Hg3CdS2Te2 [Amm2], neutral Te vacancy (next to 4 Hg), simulation box of 32 atoms | HISS+SOC | calculated width of the largest electronic gap close to E_F 1.280 eV | calculated electronic gap between occupied and empty levels 1.280 eV
manganese tin sulfide (Mn2SnS6) [C2/m] | HSE06 | calculated width of the largest electronic gap close to E_F 0.659 eV | calculated electronic gap between occupied and empty levels 0.659 eV | largest on-site spin moment 3.458 μ_B
MoSSe [Pnnm] | GFN1-xTB (tight binding) (remark: doubtful: it relaxed to a cell whose proportions differ from the given one's by over 8%) | calculated width of the largest electronic gap close to E_F 1.070 eV | calculated electronic gap between occupied and empty levels 1.070 eV; vs observed: MoSSe (P3m1): optical gap 1.68 eV (film, 1 layer, photoluminescence)
CoLi2GeS4 [Pc], neutral S interstitial, simulation box of 32 atoms | HSE06 | calculated width of the largest electronic gap close to E_F 2.443 eV | calculated electronic gap between occupied and empty levels 2.443 eV | total spin moment per cell 10 μ_B | largest on-site spin moment 2.543 μ_B
rubidium sodium tantalum selenide (RbNa2TaSe4) [I-42m], As substituting for Se, 1 out of 16 | HSE06 | calculated width of the largest electronic gap close to E_F 1.464 eV | calculated electronic gap between occupied and empty levels 0.953 eV | total spin moment per cell 1 μ_B | largest on-site spin moment 0.323 μ_B
strontium calcium antimonide (SrCaSb) [I4/mmm], Si substituting for Sb, 1 out of 10 | HSE06 | calculated width of the largest electronic gap close to E_F 0.449 eV | calculated electronic gap between occupied and empty levels 0.000 eV | total spin moment per cell 1 μ_B | largest on-site spin moment 0.031 μ_B
zinc tantalum oxide (Zn3Ta2O8) [C2/c], P substituting for O (site 4 of 4), 1 out of 16 | HSE06 | calculated width of the largest electronic gap close to E_F 2.107 eV | calculated electronic gap between occupied and empty levels 2.107 eV | total spin moment per cell 1 μ_B | largest on-site spin moment 0.440 μ_B; vs observed: undoped Zn3Ta2O8 (C2/c): band gap 4.5 eV (powder, UV-Vis diffuse reflectance)
chromium gold fluoride (CrAuF6) [R-3] | HISS (remark: doubtful) | calculated width of the largest electronic gap close to E_F 3.844 eV
strontium tin oxide (Sr2SnO4) [P42/ncm], Lu substituting for Sn, 1 out of 4 | B3PW91 | calculated width of the largest electronic gap close to E_F 3.427 eV | calculated electronic gap between occupied and empty levels 1.061 eV | total spin moment per cell 1 μ_B | largest on-site spin moment 0.324 μ_B; vs observed: undoped Sr2SnO4 (Cmce): optical gap 4.6 eV (roughly, at an unstated temperature, by optical absorption)
Al2Cs2P2O9 [P-1], neutral O vacancy (site 4 of 5), simulation box of 45 atoms | PBEsol | calculated width of the largest electronic gap close to E_F 3.954 eV | calculated electronic gap between occupied and empty levels 3.954 eV
GeSbF5 [P1] | LDA | calculated width of the largest electronic gap close to E_F 4.152 eV | calculated electronic gap between occupied and empty levels 4.152 eV
SnSiGe2 [P1] | r2SCAN | calculated width of the largest electronic gap close to E_F 0.342 eV | calculated electronic gap between occupied and empty levels 0.342 eV